Cl6 Rb2 Sc1 Tl1 [Fm-3m, No. 225] by PBEsol => heat of formation -1.9 eV/atom
Bi2 Se3 (1 0 0) surface [Pnma, No. 62], d_slab = 5.8 Å by HSE06@PBE => theoretical band gap Eg 1.5 eV [observed: bulk Bi2 Se3 (R-3m): band gap = 0.3 eV (298 K)]
MoPt2 [Immm], (010) surface, 3.9 Å film by PBE => vacuum work function 5.6 eV
Al2 S6 Zn3 [R3, No. 146] by LDA => theoretical width of the largest electronic gap close to EF 2.387 eV, theoretical HOMO-LUMO energy gap ΔEHL 2.387 eV
In2ClBr [Amm2], sheet, 1 layer by GLLB-SC => directional harmonic mean hole mass ⟨1/mh*⟩⁻¹ 0.585 m0
Se2 W1, two-dimensional (2D) nanosheet by PBE => E_vac − E_CBM 3.5 eV
InAlN2 [I-42d], (110) surface, 5.0 Å film by PBEsol => E_vac − E_CBM 4.4 eV
Hf1 S2 Se2 Ti1 [P2/m, No. 10], two-dimensional (2D) nanosheet, 2-layer by r2SCAN+D3(BJ) (remark: doubtful: the gap is so narrow that the bands may be crossed or inverted) => theoretical band gap Eg 0.1 eV
K2NiF4-type Ba2PbO4 by SevenNet-0 (machine-learned potential) => V/N 19 A^3/atom [observed: volume = 17.44 Å³/atom (diffraction)]
As1 In2 P1 [P-4m2, No. 115] by PBE+D3(BJ) => theoretical HOMO-LUMO energy gap ΔEHL 0.000 eV
GeSi3O8 [C2], neutral Si vacancy (site 2 of 2), 24-atom cell by PBEsol => mean outward relaxation of the nearest neighbours around the defect -0.243 Å, maximum atomic displacement in the host lattice 0.908 Å
Mg1 O6 Ta2 (0 0 1) surface [P4_2/mnm, No. 136], d_slab = 4.6 Å by PBEsol => theoretical band gap Eg 1.6 eV [observed: bulk Mg1 O6 Ta2 (P42/mnm): band gap = 4.28 eV (absorption edge in optical transmission)]
marcasite FeS2 [Pnnm], (010) surface, 8.1 Å film by HSE06 (remark: doubtful) => theoretical Eg (direct) 1.716 eV
Al1 Ta1 [R-3m, No. 166], neutral aluminum vacancy defect, 32 atoms per supercell by PBE => density of states within about 0.4 eV of the Fermi energy 0.775 states/eV per atom
B8 Sc3 Y1 [P6/mmm, No. 191] by r²SCAN => ρ 4.036 g cm⁻³, average distance from each atom to its closest neighbor 2.059 Å, unit-cell parameter a 6.376 Å, lattice parameter c 3.626 Å, avg. distance from Sc to its 12 NNs 2.574 Å, avg. distance from Y to its 12 NNs 2.614 Å
Nb1 Se7 Ta2 Te1 V1, two-dimensional (2D) nanosheet by PBEsol => theoretical band gap Eg 0.0 eV
O5 Pt1 Se2 [C2/c, No. 15] by HSEsol => theoretical band gap Eg 2.2 eV
P1 W1 [P-6m2, No. 187], sulfur at the phosphorus position, on 1 of 18 sublattice sites by r²SCAN => density of states within about 0.4 eV of the Fermi energy 0.337 states/eV per atom
As2 Ga2 In2 P1 Sb1 [Pm, No. 6] by PBEsol => ρ 5.333 g cm⁻³, average distance from each atom to its closest neighbor 2.505 Å, unit-cell parameter a 7.294 Å, b-axis lattice constant 4.167 Å, lattice parameter c 7.305 Å, lattice angle β of the conventional cell 109.6 deg
C1 Ge3 [P-4m2, No. 115], gallium at the germanium position (site 2 of 4), doped with 16.7% gallium by PBEsol => density of states within about 0.4 eV of the Fermi energy 0.142 states/eV per atom
Nb1 O10 Ta2 V1 [Pm, No. 6] by MACE-MPA-0 (machine-learned potential) => maximum phonon frequency at Γ (simulation cell) 951.9 cm⁻¹
α-Al (3 1 1) surface, d_slab = 8.5 Å by PET-OMAD-S (machine-learned potential) => γ_surf 1.1 J/m^2 [observed: Al (Fm-3m): mean surface energy = 0.98 J/m²]
Cd1 O7 Si2 Sr2 [P-42_1m, No. 113] by r²SCAN => ρ 4.235 g cm⁻³, average distance from each atom to its closest neighbor 1.823 Å, unit-cell parameter a 8.293 Å, lattice parameter c 5.197 Å, avg. distance from Cd to its 4 NNs 2.152 Å
Br1 Cl1 N2 Zr2 [R3m, No. 160] by PET-OMat-S+D3(BJ) (machine-learned potential) (remark: without LO-TO splitting) => ω_max(Γ) 611 cm⁻¹
Ba2 O6 Sn1 Ti1 [P4/mmm, No. 123] by rigid-ion Morse (force field) => bulk modulus B 158 GPa
Ge [P-3m1, No. 164], antimony on a lattice site, on 1 of 36 sublattice sites by GFN1-xTB (tight binding) => theoretical HOMO-LUMO energy gap ΔEHL 0.000 eV
Cd1 S5 Zn4 (11-20) surface [R3m, No. 160], d_slab = 7.7 Å by RPBE => valence band maximum below the vacuum level 6.1 eV
Cl4 Hf1 N4 Sn2 Zr1, two-dimensional (2D) nanosheet by PBE (remark: doubtful: it includes the strain energy of another functional's geometry) => mixing energy relative to isostructural ZrSnN2Cl2 and HfSnN2Cl2 sheets 0.164 meV atom⁻¹
Ge3 Ir1 La1 [I4mm, No. 107] by rev-vdW-DF2 => density of states within about 0.2 eV of the Fermi energy 0.295 states/eV per atom
Cs1 I6 Pt1 Rb1 [F-43m, No. 216], strontium at the rubidium position, on 1 of 4 sublattice sites by PBEsol (remark: doubtful: the cells may differ in a second way, such as a distortion that only some of them made, so their differences needn't come from the stated change) => mean distance between the dopant and its 12 nearest neighbours 3.829 Å
CuAl2-type FeGe2 (1 0 1) surface, d_slab = 3.7 Å by PBEsol (remark: not the ground state) => net magnetic moment μ 0.6 μB/atom
AlSc4N5 [I4/m], (100) surface, 6.9 Å film by PBEsol => γ_surf 1.7 J/m^2